DFT results

When tetragonal ordered Hf0.5Ti0.5In (P4/mmm) is calculated with r²SCAN, the log moment slope with log volume is 2.65 and the hydrostatic bulk modulus is 101 GPa. We ran r2SCAN+rVV10 on LaAg2Bi2 (Cmcm) and found that its states at the Fermi level per eV per atom of its element (La 5d) is 0.30, its states at the Fermi level per eV per atom of its element (La 4f) is 0.072, its states at the Fermi level per eV per atom of its element (Ag 4d) is 0.029, its states at the Fermi level per eV per atom of its element (Bi 6s) is 0.023 and its states at the Fermi level per eV per atom of its element (Bi 6p) is 0.27. We ran r²SCAN on rhombohedral La3Rh7Cu2 (R-3m) and found that its width of hyperbolic range is 0.00 eV and its mean interband ε2 from 800 to 2500 nm is 57. We ran r2SCAN+rVV10 on triclinic C22H18N4O6 (P-1) and found that its formation energy is -0.19 eV per atom. When Hf2MnPd9 (P4/mmm) is calculated with r²SCAN, the elastic constant (C11) is 250 GPa, the elastic constant (C12) is 144 GPa, the elastic constant (C13) is 145 GPa, the elastic constant (C33) is 242 GPa, the elastic constant (C44) is 103 GPa and the elastic constant (C66) is 104 GPa. We ran r²SCAN on orthorhombic HfCoZn2 (Pmmn) and found that its elastic constant (C11) is 230 GPa, its elastic constant (C12) is 79.6 GPa, its elastic constant (C13) is 117 GPa, its elastic constant (C22) is 195 GPa, its elastic constant (C23) is 107 GPa and its elastic constant (C33) is 140 GPa. We ran r2SCAN+rVV10 on rhombohedral Bi3Te4 (R-3m) and found that its permittivity at 633 nm (ε1) is 6.6 and its permittivity at 633 nm (ε2) is 57. When Ca2Ni4Ge3P (P4mm) is calculated with r²SCAN, the field gradient Vzz (P) is 5.14 ×10²¹ V/m² and the field gradient's asymmetry (P) is 0.00. When CuInHfTe3 (P21/m) is calculated with r2SCAN+rVV10, the nearest neighbours (Cu–Te) is 2.60 Å, the nearest neighbours (Hf–Te) is 2.79 Å and the nearest neighbours (In–Te) is 3.30 Å. We ran HSE06 on rhombohedral CsNa2BiBr6 (R3) and found that its calculated least direct gap is 4.47 eV, its calculated band gap with spin-orbit coupling is 3.22 eV and its calculated least direct gap with spin-orbit coupling is 3.24 eV. We ran r2SCAN+rVV10 shifted to the HSE06 gap on Cs2Se2O5 (Cm) and found that its onset of direct absorption at 1 per μm is 5.12 eV, its calculated onset above band gap is 0.20 eV, its onset of direct absorption at 10 per μm is 5.19 eV, its direct absorption at 589 nm is 0.00 per μm and its efficiency of an ideal solar cell 0.5 μm thick by direct absorption is 0.0 %. We ran r²SCAN on hexagonal Mg2Pd6Te (P-62m) and found that its calculated band gap with spin-orbit coupling is 0.00 eV. We ran r2SCAN+rVV10 shifted to the HSE06 gap on triclinic C12H10Eu2O16 (P-1) and found that its refractive index at long wavelengths is 1.72, its electronic permittivity is 2.96, its refractive index at 589 nm is 1.78, its birefringence at long wavelengths is 0.228, its birefringence at 589 nm is 0.285 and its Abbe number is 10. When orthorhombic Y3MgAgAu2Al2 (Amm2) is calculated with r²SCAN, the unscreened plasma energy of free electrons is 3.79 eV, the least unscreened plasma energy over polarisations is 2.45 eV, the lowest plasmon is 12.95 eV, the plasmonic quality −ε1/ε2 at 633 nm is 0.11, the sunlight absorbed by an opaque piece is 40 % and the daylight through a 10 nm film is 25 %. When monoclinic K3NpSi2O8 (C2/m) is calculated with r²SCAN, the net magnetic moment is 0.14 μB per atom. We ran r²SCAN on GdVO2(SeO3)2 (P21/m) and found that its hole mass (along b) is 0.61 m_e and its hole mass (along a) is 1.0 m_e. We ran r²SCAN on trigonal LaSc2O2N (P-3m1) and found that its reflectance (450 nm) is 24 %, its reflectance (550 nm) is 63 %, its reflectance (633 nm) is 71 % and its reflectance (650 nm) is 72 %. We ran r²SCAN on monoclinic Ba4InBi (C2/c) and found that its states at the Fermi level per eV per atom of its element (Ba 5d) is 0.33, its states at the Fermi level per eV per atom of its element (In 5s) is 0.025, its states at the Fermi level per eV per atom of its element (In 5p) is 0.53, its states at the Fermi level per eV per atom of its element (Bi 6s) is 0.013 and its states at the Fermi level per eV per atom of its element (Bi 6p) is 0.082. We ran r²SCAN on ScRhSi2 (Pnma) and found that its unscreened plasma energy of free electrons is 2.52 eV, its least unscreened plasma energy over polarisations is 1.26 eV, its lowest plasmon is 19.17 eV, its sunlight absorbed by an opaque piece is 50 %, its daylight through a 10 nm film is 17 % and its width of hyperbolic range is 0.02 eV. When C8H12Li2N2O13 (P21/m) is calculated with r2SCAN+rVV10, the elastic constant (C44) is 33.9 GPa, the elastic constant (C55) is 19.4 GPa, the elastic constant (C66) is 14.5 GPa, the elastic constant (C15) is 7.0 GPa, the elastic constant (C25) is 22.7 GPa and the elastic constant (C35) is 24.1 GPa. When Pd9AuBi2 (P4/mmm) is calculated with r²SCAN, the states at the Fermi level is 0.53 per eV per atom. When Rb3KMg2Cl8 (P-3m1) is calculated with r2SCAN+rVV10, the mean electron effective mass is 0.46 electron masses. When triclinic Ti2Nb3Pd (P-1) is calculated with r²SCAN, the electrons per atom (filled shells, Ti 3d) is 2.9, the band centre from the Fermi level (filled shells, Ti 3d) is -1.37 eV, the electrons per atom (filled shells, Nb 4d) is 4.3, the band centre from the Fermi level (filled shells, Nb 4d) is -1.77 eV, the electrons per atom (filled shells, Pd 4d) is 9.2 and the band centre from the Fermi level (filled shells, Pd 4d) is -3.85 eV. When rhombohedral K3Y3TeS8 (R-3m) is calculated with r2SCAN+rVV10, the calculated least direct gap with spin-orbit coupling is 2.16 eV. Experiment gives Ru2NbAl (Fm-3m) a volume of 14.43 Å³/atom (diffraction). We ran r²SCAN on Ru2NbAl (P4/mmm) and found that its volume is 14.5 Å³ per atom. We ran r²SCAN on monoclinic Sc4NiPt5 (C2/m) and found that its colour CIELAB (L*) is 77, its colour CIELAB (a*) is 0.00, its colour CIELAB (b*) is 1 and its colour CIELAB (C*) is 1. We ran r²SCAN on orthorhombic La11Ni4In9 (Cmmm) and found that its formation energy is -0.58 eV per atom. When hexagonal La5YIn3 (P63/mcm) is calculated with r²SCAN, the site moments (In) is -0.05 μB. We ran r²SCAN on Ca2MgCu4Si3 (P-4m2) and found that its interband ε2 (0.5 eV) is 56, its interband ε2 (0.75 eV) is 34, its interband ε2 (1 eV) is 22, its interband ε2 (1.25 eV) is 18, its interband ε2 (1.5 eV) is 16 and its interband ε2 (2 eV) is 9.0. We ran r2SCAN+rVV10 on tetragonal Cs2OsCl4F2 (I4/mmm) and found that its electron mass (in the ab plane) is 28 m_e. We ran r2SCAN+rVV10 on the 121Sb Mössbauer spectrum of Sb2TeS5 (Cmcm) and found that its isomer shift against InSb (Sb) is -6.42 mm/s, its quadrupole coupling (Sb) is 8.26 mm/s, its field gradient Vzz (Sb) is -18.8 ×10²¹ V/m² and its field gradient's asymmetry (Sb) is 0.41. We ran r²SCAN on Ta2Fe5GaB2 (P4/mbm) and found that its plasma frequency is 1.80 eV, its rms Fermi velocity is 1.78 ×10⁵ m/s, its resistivity times mean free path is 30.4 ×10⁻¹⁶ Ω m², its lowest plasma frequency is 1.43 eV, its highest plasma frequency is 2.38 eV and its resistivity times mean free path along best axis is 18.7 ×10⁻¹⁶ Ω m².